Computed values

PBE gives monoclinic BaSiF6 (space group P2/m, monoclinic) (in the BaTiF6 lattice) an electron band mass of 0.56 m_0.

PBEsol gives tetragonal calcium tin zirconium oxide (CaSnZr2O6) (space group P4/mmm, tetragonal) (remark: doubtful) an electron band mass of 0.71 m_0.

optB88-vdW predicts that a freestanding sheet of lead selenide (PbSe) (under an in-plane biaxial strain of +2.4%) has an electron band mass of 0.14 m_0.

PBEsol gives monoclinic cadmium manganese selenide (CdMnSe2) (space group Pm, monoclinic) (under biaxial strain of +1% in the (100) plane) an electron band mass of 0.15 m_0.

optB88-vdW gives monoclinic PbSi2N4 (space group P2_1/m, monoclinic) an electron band mass of 0.42 m_0.

optB86b-vdW predicts that hexagonal diamond Si (space group P63/mmc) (+1.5% biaxial strain in the (0001) plane) has an electron band mass of 0.28 m_0. In the lab, unstrained Si (Fd-3m) shows an electron mass of 0.26 mₑ (a conductivity mass).

PBE gives tetragonal lead strontium hafnium oxide (PbSrHf2O6) (space group P4mm, tetragonal) an electron band mass of 0.50 m_0.

TPSS predicts that cubic strontium oxide (SrO) (space group Fm-3m, cubic) (in the BaO lattice) has an electron band mass of 0.32 m_0. In the lab, unstrained SrO (phase not stated) shows an electron mass of 0.54 m_e (600 to 700 K, Hall mobility).

GFN1-xTB (tight binding) gives 3R-WS2 (space group R3m) (+2% uniaxial strain along [0001]) (remark: doubtful) an electron band mass of 0.61 m_0.

PBE gives trigonal ordered ZnS0.25Se0.5Te0.25 (space group P3m1, trigonal) an electron band mass of 0.09 m_0.

PBEsol gives anhydrite (CaSO4) (space group Cmcm, orthorhombic) an electron band mass of 0.52 m_0.

rev-vdW-DF2 predicts that monoclinic Bi3SbTe6 (space group Pm, monoclinic) (-2.4% strain applied along the [100] axis) (remark: doubtful: the gap is so narrow that the bands may be inverted) has an electron band mass of 0.08 m_0.